Computed values

According to r2SCAN+rVV10, Y3Ba2Te6 [#12] has an atomic volume of 37.1 Å³ per atom.
According to DFT-r2SCAN, TcCs2O3F3 [#160] has an atomic volume of 20.9 Å³ per atom.
At the DFT-r2SCAN level, Pd4Ni5Zr3 [#12] shows an atomic volume of 14.3 Å³ per atom.
At the DFT-r2SCAN level, AlMn [#12] shows an atomic volume of 14.0 Å³ per atom.
According to DFT-r2SCAN, La3CSb [#65] has an atomic volume of 28.1 Å³ per atom.
At the DFT-r2SCAN level, Fe [#10] shows an atomic volume of 12.0 Å³ per atom. Experiment gives Fe (Im-3m) a volume of 11.73 Å³/atom (diffraction).
At the DFT-r2SCAN level, LaNaSiO4 [#14] (spin polarisation off) shows an atomic volume of 13.1 Å³ per atom.
At the DFT-r2SCAN level, Sn4Ni5Zr4 [#215] shows an atomic volume of 18.0 Å³ per atom.